First-principles data

| Formula | Symmetry | Functional | Formation energy from the elements [eV/atom] | experimental value |
|---|---|---|---|---|
| BaSi2 | P6/mmm | MACE-MPA-0 (machine-learned potential) | -0.32 | BaSi2 (Pnma): formation enthalpy = -140 kJ/mol, or -0.484 eV/atom (powder, Knudsen effusion vapour pressures) |